First-principles data

[DFT-PBE] B2 ZrOs, Co incorporated on the Os sublattice, 12.5% Co-doped: unit-cell edge length a = 3.274 Å, average distance from the dopant site to its 8 nearest neighbors = 2.823 Å, ΔV_atom/V_atom = -0.742 %
[DFT-PBE] Ti9WGe6 [Amm2]: density of electronic states g(E) within roughly 0.4 eV on either side of the Fermi level = 0.804 states/eV per atom
[B3LYP] β-InSe [P6_3/mmc], P incorporated on the Se sublattice, 1 out of 16: computed widest band gap in the vicinity of the Fermi level = 0.566 eV, computed electronic gap between occupied and empty levels = 0.000 eV [observed: InSe (P63/mmc): band gap 1.34 eV (as the energy of the lowest free exciton, at 17 K, by optical absorption, on a single crystal)]
[rigid-ion Morse (force field)] pyrophanite (MnTiO3) (remark: not the ground state): V/N = 11.2 Å^3/atom [observed: volume 10.89 Å³/atom (diffraction)]
[DFT-PBE] ordered Mg0.5Zn0.5S0.5Se0.5 [P3m1], neutral Se monovacancy (next to 1 Mg and 3 Zn), supercell of 48 atoms: average nearest-neighbor outward relaxation at the defect site = -0.172 Å, largest host-atom relaxation distance = 0.844 Å
[DFT-PBE] Ca3GaAl2Sb [Imm2], (100) surface, 4.3 Å film: work function φ = 3.58 eV
[DFT-r2SCAN] beta-Cu2HgI4 [I-42m], (101)-oriented surface, thickness t = 16.2 Å: γ_surf = 0.11 J m⁻²
[DFT-PBEsol] Sc2Al [P6_3/mmc], (10-10)-oriented surface, thickness t = 8.4 Å: density of electronic states g(E) within roughly 0.2 eV on either side of the Fermi level = 1.001 states/eV per atom
[DFT-PBEsol] C15 ScIr2: unit-cell edge length a = 7.324 Å [observed: a = 7.348 Å (C15)]
[PET-OMat-S (machine-learned potential)] FeCoNiPt [Imm2]: formation energy from the elements = -0.09 eV per atom
[DFT-PBE] ReSTe [F-43m], (001)-oriented surface, thickness t = 5.1 Å: work function φ = 4.75 eV
[DFT-PBE] B4Sb3P [P-43m]: V/N = 16.5 Å^3/atom